Computed values

[r2SCAN+D3(BJ)+SOC] As1 Ba4 Bi1 O8 (Cmmm), under uniaxial strain of +0.75% in the [100] direction: volume = 16.6 Å3/atom
[DFT-HSE06] Al4 N1 P2 Sb1 (P-4m2), under biaxial strain of +1.6% in the (110) plane: volume = 19.4 Å3/atom
[DFT (LDA)] ZrAl2Ga (I4/mmm): volume = 16.8 Å3/atom
[BEEF-vdW] S1 Te2 Zn3 (Imm2): volume = 26.7 Å3/atom
[DFT-r2SCAN] Mg2 Pb1 S3 (P-3m1): volume = 20.4 Å3/atom
[r2SCAN+D3(BJ)-ATM] CdV2O6 (Amm2): volume = 16.9 Å3/atom; vs measured: CdV2O6 (C2/m): volume 12.01 Å³/atom (diffraction)
[DFT-r2SCAN] beta-TiCu3, under uniaxial strain of -1.5% in the [100] direction: volume = 12.5 Å3/atom
[PET-MAD-S 1.6 (machine-learned potential)] Cs1 Rh1 S2 (R-3m): volume = 22.4 Å3/atom